Simulation summary

HSEsol predicts that CoCr6Nb2NiZr2 (No. 10) (in the Ta2Nb2Cr6CoNi lattice) has a computed E_g of 0.00 eV.
DSH gives AlGa3S4Br4 (Cm) (on the lattice of AlGa3S4I4) a computed E_g of 4.95 eV.
PET-OMAD-S (machine-learned potential) gives HgPbS4Sn2 (No. 10) a formation energy per atom of -0.39 eV atom⁻¹.
Measurements on Ge (Fd-3m) find a volume of 22.63 Å³/atom (298 K, diffraction). GFN1-xTB (tight binding) gives Ge (No. 206) a mean atomic volume of 22.6 Å³ per atom.
OFR2 gives C2HfN2W3 (No. 166) a formation energy per atom of -0.24 eV atom⁻¹.
BEEF-vdW gives C8CoFeSr6 (No. 2) a net spin moment of 0.05 Bohr magnetons per atom.
PET-OMat-S (machine-learned potential) gives HfO3Zn (No. 148) (at 6 GPa) a mean atomic volume of 11.4 Å³ per atom.
vdW-DF predicts that AsO6SrV (No. 149) (remark: doubtful: it includes the strain energy of another functional's geometry) has a formation energy per atom of -2.13 eV atom⁻¹.
PBEsol gives Ga2MgRh2Y (No. 164) an elastic modulus C33 of 132.9 GPa, an elastic modulus C44 of 59.72 GPa, a polycrystalline Poisson's ratio ν (Hill average) of 0.285, a longitudinal sound speed in the polycrystalline material of 4.969 km/s, an isotropic aggregate V_S of 2.723 km/s and a Debye temperature from elastic wave velocities of 350.3 K.
PBEsol gives CuFe3Pt12 (No. 123) (remark: not the ground state) a lowest zone-center optical phonon frequency (negative if imaginary) of 49.44 cm-1.
r2SCAN+rVV10 gives CaAu3Ni2 (P6/mmm) (on the lattice of BaAu3Ni2) a spin polarization near the Fermi level of -42.58 % and a largest local magnetic moment (spin contribution) of 0.320 Bohr magnetons.
Experimentally, BCo2 (I4/mcm) has a volume of 8.85 Å³/atom (diffraction). MACE-MPA-0 (machine-learned potential) gives BCo2 (No. 194) a mean atomic volume of 9.1 Å³ per atom.